DD-RSH-CAM predicts that CaC2-II (space group C2/c) has a computed energy gap of 4.32 eV.
PET-MAD-S 1.6 (machine-learned potential) gives CdThF6 (space group Fm-3m) (on the lattice of CaThF6) a lowest q = 0 optical phonon frequency ν_opt (minus sign if imaginary) of 39.32 cm-1.
r2SCAN+D3(BJ) gives BiN2F5 (space group Immm) (on the lattice of SbN2F5) a ⟨dNN⟩ of 1.752 Å and a ⟨d⟩ from the Bi site to its 6 NNs of 1.983 Å.
PBEsol predicts that GaAl4As2P3 (space group I-4m2) (remark: doubtful) has an electron band mass of 0.35 m₀.
r2SCAN+D3(BJ)-ATM gives Y2SiMoO8 (space group I-4) (biaxially strained by +2.4% in the (001) plane) a static dielectric constant ε0 of 15.9.
BEEF-vdW predicts that cubic double perovskite Sr2AlTaO6 (uniaxial strain ∥ [001]: +2.4%) has a ΔE vs. the undeformed cell of 4.127 meV per atom and a uniaxial stress (+ tensile, − compressive) of 4.496 GPa.
PBEsol gives rock-salt ZrC (biaxially strained by -3% in the (110) plane) a near-Fermi-level density of states (DOS, window half-width ≈ 0.2 eV) of 0.146 states/eV per atom, a ΔE vs. the undeformed cell of 38.93 meV per atom and a direction-averaged in-plane stress σip (positive for tension) of -17.07 GPa.
vdW-DF2 gives In2CdF4 (space group I4/mmm) (remark: without LO-TO splitting) an ω_max(Γ) of 338 cm-1.
DSH predicts that CsSiSe3 (space group P-1) has a computed Eg^dir of 3.216 eV.
PBEsol predicts that K2Li2ThO4 (space group C2/m) (biaxially strained by -1.5% in the (001) plane) has a unit-cell edge length a of 12.04 Å, a cell parameter along the b axis of 3.563 Å, a c-axis length of 8.714 Å, a theoretical density of 4.624 g/cm3, a ⟨dNN⟩ of 2.173 Å and a minimum first-shell coordination distance d_min of Li of 1.919 Å.
PBEsol predicts that Hf3ZrAl2 (space group P-3m1) has a near-Fermi-level density of states (DOS, window half-width ≈ 0.2 eV) of 0.890 states/eV per atom, an arithmetic mean of the Voigt and Reuss shear moduli of 61.56 GPa, an E_Hill of 157.0 GPa, a C11 of 202.4 GPa, a C12 of 101.4 GPa and a C13 of 57.76 GPa.
PBEsol gives Ba2Sr2Ag4SbAs3 (space group Cm) (remark: doubtful: it relaxed to a cell whose proportions differ from the given one's by over 8%) an atomic volume of 26.2 A^3/atom.
PET-OMAD-S (machine-learned potential) gives Nb4GeSiN2 (space group P-6m2) (remark: without LO-TO splitting) an ω_max(Γ) of 518 cm-1.
r2SCAN predicts that SrLaAu2P2 (space group P-3m1) (uniaxial strain ∥ [11-20]: -2.4%) (remark: without LO-TO splitting) has an ω_max(Γ) of 255 cm-1.
HSE06 predicts that In4P3Sb (space group Amm2) (biaxially strained by -0.75% in the (100) plane) has a computed energy gap of 0.23 eV.
rVV10 gives Sb2AsS2 (space group C2/m) (at 2 GPa) an atomic volume of 24.4 A^3/atom. Experimentally, Sb2AsS2 (C2/m) at ambient pressure has a volume of 24.04 Å³/atom (diffraction).
HSE06 gives ScGa4AlP6 (space group P3m1) a formation energy per atom of -0.63 eV per atom.
PBEsol predicts that KLiSe (space group P4/nmm) has a C44 of 13.82 GPa, a Hill-averaged Poisson ratio of 0.243, an isotropic aggregate VP of 4.062 km s⁻¹, an isotropic aggregate VS of 2.366 km s⁻¹ and a Debye temperature from elastic constants of 271.7 K.
LDA predicts that HfTiSe2Te2 (space group P3m1) (biaxially strained by +1% in the (0001) plane) has a near-Fermi-level density of states (DOS, window half-width ≈ 0.2 eV) of 0.367 states/eV per atom, a ΔE vs. the undeformed cell of 1.537 meV per atom and a direction-averaged in-plane stress σip (positive for tension) of 1.094 GPa.
r2SCAN predicts that Ga3As3Te4Se2 (space group P-1) has an arithmetic mean of the Voigt and Reuss shear moduli of 28.75 GPa, an E_Hill of 69.73 GPa, a Hill-averaged Poisson ratio of 0.212, an isotropic aggregate VP of 3.581 km s⁻¹, an isotropic aggregate VS of 2.164 km s⁻¹ and a Debye temperature from elastic constants of 244.1 K.
PBEsol gives InGa3Sb4 (space group I-42m) a C44 of 35.01 GPa, a Γ-point frequency of the computational cell's topmost phonon branch of 216.1 cm-1, a Hill-averaged Poisson ratio of 0.264, an empirically predicted hardness HV of 4.149 GPa, an isotropic aggregate VP of 3.903 km s⁻¹ and an isotropic aggregate VS of 2.212 km s⁻¹.
TM predicts that ZrV4Mo3 (space group P4/mmm) has a computed energy gap of 0.00 eV.
HSEsol gives TiNb2Ru3 (space group P4/mmm) an atomic volume of 14.8 A^3/atom.
HISS predicts that La2Zr3Zn2 (space group R3m) has a near-Fermi-level density of states (DOS, window half-width ≈ 0.2 eV) of 0.581 states/eV per atom.
PBEsol predicts that Y3Ag4InTe8 (space group C2/m) has an atomic volume of 35.8 A^3/atom.
PBEsol gives BaMgC2O6 (space group R-3) a C33 of 69.58 GPa, a C44 of 20.30 GPa, a Hill-averaged Poisson ratio of 0.314, an isotropic aggregate VP of 5.493 km s⁻¹, an isotropic aggregate VS of 2.860 km s⁻¹ and a Debye temperature from elastic constants of 414.6 K.
PBEsol gives In4GaP3Bi2 (space group Imm2) (remark: without LO-TO splitting) an ω_max(Γ) of 298 cm-1.
r2SCAN gives LaNi2Ga2 (space group I4/mmm) (lattice fixed to that of LaAg2Ga2) a near-Fermi-level density of states (DOS, window half-width ≈ 0.2 eV) of 0.759 states/eV per atom.
HSE06 gives CsMg4P2As (space group P4/mmm) an electron band mass of 0.34 m₀.
HSE06 predicts that SrN3I (space group P2_1/m) (remark: doubtful: it includes the strain energy of another functional's geometry) has a formation energy per atom of -0.59 eV per atom.
SCAN+rVV10 predicts that MgHfPt2 (space group Fm-3m) has a formation energy per atom of -1.22 eV per atom.
r2SCAN predicts that 2H-AuAlO2 (space group P63/mmc) has a Γ-point frequency of the computational cell's topmost phonon branch of 796.3 cm-1.